DFT results

| Compound | Symmetry | Case | experiment | Functional | Remark | Result |
|---|---|---|---|---|---|---|
| Hf<sub>2</sub>TiCN<sub>2</sub> | Imm2, orthorhombic | N<sub>C</sub>[0] defect, 30-atom supercell, elemental reference states | - | PBE | - | ΔE<sub>f</sub> -1.4 eV |
| WGeSi | Cmcm, orthorhombic | - | - | PET-MAD-S 1.6 (machine-learned potential) | without LO-TO splitting | highest phonon wavenumber at q = 0 (without LO–TO splitting) 373 cm⁻¹ |
| Li4SeS | P4/mmm | - | - | HSE06 | - | theoretical band gap 3.9 eV |
| Ga<sub>5</sub>P<sub>2</sub>As<sub>2</sub>Sb | Cm, monoclinic | - | - | LDA | doubtful: it includes the strain energy of another functional's geometry | enthalpy of formation -0.3 eV atom⁻¹ |
| In<sub>2</sub>Al<sub>4</sub>NAs<sub>5</sub> | P3m1, trigonal | In<sub>Al</sub>[0] defect (site 2 of 4), supercell of 36 atoms | - | PBEsol | - | mean radial displacement of the defect's first coordination shell (positive outward) 0.139 angstrom; largest atomic shift in the host crystal 0.166 angstrom |
| Al3PAsSb | P3m1 | (11-20) surface, 8.2 Å film | - | HSE06+D3(BJ) | - | theoretical band gap 1.6 eV |
| Pb<sub>2</sub>Bi<sub>2</sub>Fe<sub>2</sub>ZrTiO<sub>12</sub> | C2, monoclinic | - | - | r²SCAN | not the ground state; doubtful: the cell and its end members may not have kept one structure | alloy formation enthalpy from the Imm2 parent compounds PbBiFeTiO<sub>6</sub> and PbBiFeZrO<sub>6</sub> -1.102 meV atom⁻¹ |
| (11-20) δ′-niobium nitride surface | P6<sub>3</sub>/mmc, hexagonal | t<sub>film</sub> = 6.0 Å | NbN (phase not stated): work function 3.92 eV | PBE | - | vacuum work function 3.8 eV |
| (010) beta-silver aluminate surface | - | t<sub>film</sub> = 6.9 Å | - | r²SCAN | - | theoretical smallest valence-to-conduction band gap at the same k-point 1.498 eV |
| MgZn4O5 | R3m | Al substituting for Zn (site 4 of 4), 1 in 12 | - | PBE | - | lattice parameter along the a axis 3.272 angstrom; c 39.87 angstrom; doped-site bond distance d<sub>avg</sub>, averaged over the 4 nearest neighbours 1.819 angstrom; relative variation of the volume per atom -0.211 % |
| (100) ordered InSe<sub>0.5</sub>S<sub>0.5</sub> surface | Pmn2<sub>1</sub>, orthorhombic | t<sub>film</sub> = 8.2 Å | - | PBE | - | electron affinity 4.4 eV |
| awaruite (Ni<sub>3</sub>Fe) | - | Zn<sub>Fe</sub> defect, dopant: Zn, 12.5% | - | PBE | - | lattice parameter along the a axis 3.550 angstrom; doped-site bond distance d<sub>avg</sub>, averaged over the 12 nearest neighbours 2.536 angstrom; relative variation of the volume per atom 0.396 % |
| (100) SnSi<sub>2</sub>C<sub>3</sub> surface | Imm2, orthorhombic | t<sub>film</sub> = 9.7 Å | - | HSE06@PBE | - | theoretical band gap 1.0 eV |
| (110) CoNiSi<sub>2</sub> surface | P4/mmm, tetragonal | t<sub>film</sub> = 7.8 Å | - | PBE | doubtful: it includes the strain energy of another functional's geometry | surface energy per unit area 0.7 J/m² |
| Hg2Al3InTe8 | C2 | - | - | MACE-MPA-0+D3(BJ) (machine-learned potential) | - | enthalpy of formation -0.3 eV atom⁻¹ |
| InTe | P-6m2 | sheet, 1 layer | InTe (P63/mmc): band gap 1.8 eV (film, 2 layers, scanning tunnelling spectroscopy) | r2SCAN+D3(BJ) | - | theoretical band gap 1.9 eV |
| tetragonal SrTiO3 | I4/mcm | - | volume 11.84 Å³/atom (diffraction) | r²SCAN | - | cell volume per atom 12 Å3/atom |
| TaWMoAs2P | Cm | - | - | RPBE | - | D(E) averaged from about 0.4 eV below to about 0.4 eV above E<sub>F</sub> 0.442 states/eV per atom |
| (001) scandium aluminate perovskite surface | - | t<sub>film</sub> = 9.9 Å | - | LDA | - | electron affinity 3.2 eV |
| (100) rutile tungsten dioxide surface | P4<sub>2</sub>/mnm, tetragonal | t<sub>film</sub> = 12.3 Å | WO2 (P21/c): work function 4.95 eV | LDA | - | vacuum work function 6.2 eV |
| demicheleite-(Cl) (bismuth sulfochloride) | Pnma, orthorhombic | H<sub>i</sub>[0] defect, 24-atom supercell, elemental reference states | - | PBE+D3 | doubtful: it includes the strain energy of another functional's geometry | ΔE<sub>f</sub> 1.1 eV |
| In<sub>9</sub>AlGa<sub>2</sub>Te<sub>3</sub>Se<sub>9</sub> | P31m, trigonal | - | - | PBE+D3(BJ) | - | alloy formation enthalpy from the P3m1 parent compounds In<sub>3</sub>GaTeSe<sub>3</sub> and In<sub>3</sub>AlTeSe<sub>3</sub> -0.559 meV atom⁻¹ |
| matlockite-type PbFBr | - | I<sub>Br</sub> defect, sublattice concentration 1/8 | - | WC | doubtful: it includes the strain energy of another functional's geometry | substitution energy E<sub>sub</sub> 0.5 eV |
| In2Ga3P5 | Imm2 | (100) surface, 6.0 Å film | Ga0.6In0.4P (alloy, F-43m): optical gap 1.85 eV (continuous film 3-3.5 nm thick on GaP(111), ion-implanted and annealed, light absorption edge extrapolation) | WC | - | theoretical band gap 0.7 eV |
| YCI | - | isolated sheet | - | AM05 | - | vacuum work function 4.3 eV |
| Si3Ge2Sn | Imm2 | neutral Ge vacancy (next to 2 Ge and 2 Si), 30-atom cell, from the pure elements | - | PBEsol | - | ΔE<sub>f</sub> 1.2 eV |
| W<sub>3</sub>MoTe<sub>3</sub>Se<sub>5</sub> | Pm, monoclinic | - | - | PBE | - | D(E) averaged from about 0.4 eV below to about 0.4 eV above E<sub>F</sub> 0.278 states/eV per atom |
| ordered MoSe<sub>1.75</sub>Te<sub>0.25</sub> | P3m1, trigonal | V<sub>Mo</sub>[0] defect (site 1 of 4), supercell of 48 atoms | - | PBE+D3(BJ) | - | mean radial displacement of the defect's first coordination shell (positive outward) -0.080 angstrom; largest atomic shift in the host crystal 0.113 angstrom |
| BaSrF<sub>2</sub>I<sub>2</sub> | Imma, orthorhombic | Ba<sub>Sr</sub>[0] defect, supercell of 24 atoms | - | PBE | - | theoretical widest gap in the density of states around E<sub>F</sub> 4.224 eV; theoretical ε(lowest unoccupied) − ε(highest occupied) 4.224 eV |
| LaYSc<sub>2</sub>O<sub>6</sub> | I-42m, tetragonal | - | - | SevenNet-l3i5 (machine-learned potential) | - | cell volume per atom 13 Å3/atom |
| (111) L12 HfRh<sub>3</sub> surface | - | t<sub>film</sub> = 6.8 Å | - | PBE | - | vacuum work function 4.7 eV |
| (001) RuNiSi<sub>2</sub> surface | P2<sub>1</sub>, monoclinic | t<sub>film</sub> = 13.7 Å | - | SevenNet-l3i5 (machine-learned potential) | - | surface energy per unit area 1.5 J/m² |